{"compound": "BaThBr6", "space_group": "Pmma", "method": "r2SCAN+rVV10", "V/N [Å³/atom]": 31.0}
{"compound": "tetragonal Lu₄Zr₄O₃", "space_group": "I4/mmm", "system": "no spin", "method": "DFT (r2SCAN)", "V/N [Å³/atom]": 18.4}
{"compound": "tetragonal MgZn₂P₂", "space_group": "P4₂/nmc", "method": "HSEsol", "V/N [Å³/atom]": 19.1}
{"compound": "cubic GdScRu₆C₂", "space_group": "Fm3̄m", "method": "DFT (r2SCAN)", "V/N [Å³/atom]": 13.8}
{"compound": "hexagonal ZrPdIn", "space_group": "P6̄2c", "method": "DFT-PBE", "V/N [Å³/atom]": 19.7}
{"compound": "triclinic ThBC₈", "space_group": "P1̄", "method": "r2SCAN+rVV10", "V/N [Å³/atom]": 10.5}
{"compound": "hexagonal close-packed zirconium", "method": "DFT (r2SCAN)", "V/N [Å³/atom]": 23.5, "experiment": "volume 23.28 Å³/atom (diffraction)"}
{"compound": "tetragonal MgCoAl₂", "space_group": "P4₂/mnm", "method": "DFT-PBE", "V/N [Å³/atom]": 16.3}
{"compound": "tetragonal Mn₂Pd₄AlSb", "space_group": "P4/mmm", "method": "DFT (r2SCAN)", "V/N [Å³/atom]": 15.6}
{"compound": "tetragonal SrFe₂Si₂", "space_group": "I4/mmm", "system": "no spin", "method": "DFT (r2SCAN)", "V/N [Å³/atom]": 17.0}
{"compound": "rhombohedral indium oxychloride", "space_group": "R3̄m", "method": "HSEsol", "V/N [Å³/atom]": 17.9}
{"compound": "hexagonal Ta₇Rh₃B₈", "space_group": "P6/mmm", "method": "DFT-PBE", "V/N [Å³/atom]": 11.5}